Computed values

[PBEsol] Co2PdSi6 (P-3m1, no. 164): calculated Eg = 0.0 eV
[rev-vdW-DF2] NbSe4W (P-3m1, no. 164): average volume per atom = 21 Å^3/atom
[PBE+D3(BJ)] W3MoS7Se (P3m1), -1.5% uniaxial strain along [1-100]: reciprocal of the direction-averaged inverse hole effective mass = 0.889 m0, strain energy per atom = 3.039 meV/atom, uniaxial tensile stress (negative in compression) = -3.591 GPa
[PBEsol] Ge3Si7 (R3m, no. 160), under biaxial strain of +1.6% in the (010) plane: strain energy per atom = 6.270 meV/atom, mean biaxial stress (tension positive) = 2.968 GPa
[LDA] Re3Mn3Pt2 (P-6m2): average volume per atom = 13 Å^3/atom
[PET-OMat-S (machine-learned potential)] CoRu4 (R-3m, no. 166): average volume per atom = 13 Å^3/atom
[PBEsol] rosiaite-type lead metaantimonate: average volume per atom = 15 Å^3/atom [experimental value: volume = 14.54 Å³/atom (diffraction)]
[PBEsol] In2GaAlSb4 (Pmm2): average volume per atom = 31 Å^3/atom
[CHGNet 0.3.0 (machine-learned potential)] tantala (Cmmm, no. 65), +2% axial strain in the [010] direction: strain energy per atom = 3.300 meV/atom, uniaxial tensile stress (negative in compression) = 3.579 GPa
[PET-OMat-S (machine-learned potential)] Hg2STe (P-4m2, no. 115): lowest Γ-point phonon frequency excluding acoustic modes (imaginary reported as negative) = 18.85 cm^-1
[optB88-vdW] hexagonal close-packed lithium metal, under biaxial strain of +2.4% in the (11-20) plane (remark: without LO-TO splitting): top zone-centre optical mode = 300 cm^-1
[PBEsol+D3(BJ)] LiGa (Fd-3m), on the lattice of LiAl (remark: without LO-TO splitting): top zone-centre optical mode = 358 cm^-1
[PBEsol+D3] trigonal tellurium (P3121, no. 152), under biaxial strain of +1% in the (10-10) plane: calculated Eg = 0.0 eV [experimental value: unstrained Te (P3221): band gap = 0.33 eV]
[AM05] SrPbTi2O6 (I-42m): calculated Eg = 1.9 eV [experimental value: Pb0.5Sr0.5TiO3 (alloy): optical gap = 3.55 eV (film)]
[PBE] CoNi8Ru3 (Pmmm, no. 47) (remark: doubtful: it includes the strain energy of another functional's geometry): formation energy from the elements = 0.2 eV/atom
[PBE] CsFeS2 (Immm, no. 71), under biaxial strain of +3% in the (001) plane: a-axis length = 5.486 Å, b = 7.436 Å, unit-cell edge length c = 12.20 Å, theoretical density = 3.375 g/cm3, avg. NN distance rNN = 2.553 Å, shortest bond length from Fe to its first coordination sphere = 2.224 Å [experimental value: CsFeS2 (Immm): a = 5.42, b = 7.13, c = 11.92 Å (diffraction, on the paper's own axes); unstrained CsFeS2 (Immm): density = 3.64 g/cm³ (X-ray density, X-ray diffraction)]
[PET-OMat-S (machine-learned potential)] FeCoB (Ima2): bulk modulus B0 = 241 GPa
[PBEsol] θ-TaN (P-6m2), +0.8% uniaxial strain along [1-100]: density of states within about 0.2 eV of the Fermi energy = 0.034 states/eV per atom, strain energy per atom = 1.179 meV/atom, uniaxial tensile stress (negative in compression) = 4.567 GPa
[revPBE+D3(BJ)] CdPbPF (P-6m2): density of states within about 0.2 eV of the Fermi energy = 0.266 states/eV per atom, Fermi-surface average of vF = 6.272 10⁵ m/s
[PBE] 2H-SiC (P63mc), started as wurtzite: calculated Eg^dir = 3.928 eV [experimental value: SiC (cubic, F-43m): smallest direct gap = 6.0 eV (300 K)]
[PBE] Sc2MnS4Cl2 (I4/mmm), +0.75% shear strain between [110] and [001]: avg. NN distance rNN = 2.392 Å, shortest bond length from S to its first coordination sphere = 2.289 Å, maximum first-shell S–neighbour separation r_max = 2.532 Å
[LDA] willemite-II silicon nitride (I-43d, no. 220): formation energy from the elements = -1.4 eV/atom [experimental value: Si3N4 (P63): formation enthalpy = -1.226 eV/atom (powder, 298.15 K, fluorine combustion calorimetry)]
[PBE] β-germanium(IV) nitride (P63/m, no. 176), -1.6% axial strain in the [0001] direction: strain energy per atom = 3.709 meV/atom, uniaxial tensile stress (negative in compression) = -5.888 GPa
[vdW-DF-C09] Ba2O6PbZr (P4/mmm, no. 123), under biaxial strain of +0.5% in the (110) plane: average electron effective mass = 0.27 m0
[PBEsol] Hf2Co12P7 (P-6) (remark: doubtful: the average over energy may be far from the value at the Fermi level itself, and can even change the other way): degree of spin polarisation around EF = -14.01 %
[PBE] GeSnO3 (Amm2), at 2.5 GPa: lowest Γ-point phonon frequency excluding acoustic modes (imaginary reported as negative) = -218.7 cm^-1
[PBEsol] CoPtSi2 (Pmm2, no. 25): Fermi-surface average of vF = 3.429 10⁵ m/s
[PBEsol] Fe4Ni2PdPt (Pmm2, no. 25), under biaxial strain of -4.5% in the (100) plane: magnetization M = 1.6 μB/atom
[GFN1-xTB (tight binding)] titanium(IV) sulfide (P-3m1, no. 164), under biaxial strain of -3% in the (0001) plane (remark: doubtful: it relaxed to a cell whose proportions differ from the given one's by over 8%): density of states within about 0.2 eV of the Fermi energy = 0.263 states/eV per atom, Fermi-surface average of vF = 1.101 10⁵ m/s, strain energy per atom = 12.03 meV/atom, mean biaxial stress (tension positive) = -4.202 GPa
[PBEsol] Co6NiRu (Pm, no. 6), -1.5% axial strain in the [001] direction: maximum first-shell Co–neighbour separation r_max = 2.536 Å, average transverse strain = 0.323 %
[SevenNet-0 (machine-learned potential)] Na3CuO3 (P42/mnm), -0.75% biaxial strain in the (110) plane: average volume per atom = 14 Å^3/atom [experimental value: unstrained Na3CuO3 (Cmce): volume = 12.85 Å³/atom (diffraction)]
[PBE+D3(BJ)] AgNS2 (Imm2, no. 44), external pressure of 4 GPa: average volume per atom = 16 Å^3/atom